At the r²SCANh level, trigonal ordered CuIn₀.₅Al₀.₅O₂ [P3̄m1] shows a computed smallest valence-to-conduction band gap at the same k-point of 2.687 eV.
According to HSE06+D4, In2GaAlO6 [Cm] has a computed smallest valence-to-conduction band gap at the same k-point of 3.055 eV.
According to LAK, rhombohedral ordered Cd₀.₆₂₅Hg₀.₃₇₅S₀.₈₇₅Se₀.₁₂₅ [R3m] has a computed smallest valence-to-conduction band gap at the same k-point of 0.347 eV.
At the rVV10 level, KTaO3 [Pm-3m] (-3% uniaxial strain along [111]) shows a computed smallest valence-to-conduction band gap at the same k-point of 2.637 eV. When unstrained KTaO3 (Pm-3m) is measured, the smallest direct gap is 4.35 eV (single crystal, spectroscopic ellipsometry).
According to HSE06 hybrid DFT, monoclinic ordered MgS₀.₇₅Te₀.₂₅ [Cm] (at 4 GPa) has a computed smallest valence-to-conduction band gap at the same k-point of 3.034 eV.
At the PBE0@PBE level, orthorhombic ordered Cd₀.₂₅Zn₀.₇₅O [Amm2] (on the lattice of MgZn3O4) shows a computed smallest valence-to-conduction band gap at the same k-point of 2.748 eV. In the lab, Cd0.25Zn0.75O (alloy, P63mc) shows a band gap of 2.46 eV (film, near-band-edge luminescence).
According to HSE06 hybrid DFT, tetragonal ordered PbHf₀.₅Ti₀.₅O₃ [I4/m] (+0.8% biaxial strain in the (001) plane) has a computed smallest valence-to-conduction band gap at the same k-point of 3.670 eV.
At the PBE0@PBE level, monoclinic HfSi₃O₈ [P2/m] shows a computed smallest valence-to-conduction band gap at the same k-point of 4.458 eV.
According to GGA-PBE, Ga2Al2P3As [R3m] has a computed smallest valence-to-conduction band gap at the same k-point of 1.362 eV.
At the HSE06+D3(BJ) level, CdSn5O6 [Cm] (-0.75% uniaxial strain along [100]) shows a computed smallest valence-to-conduction band gap at the same k-point of 1.914 eV.
At the PBEsol0 level, monoclinic ordered Zn₁.₅Cd₀.₅SnO₄ [Pm] shows a computed smallest valence-to-conduction band gap at the same k-point of 2.937 eV.
According to r²SCAN+D3(BJ), Cs2FI [R-3m] has a computed smallest valence-to-conduction band gap at the same k-point of 4.134 eV.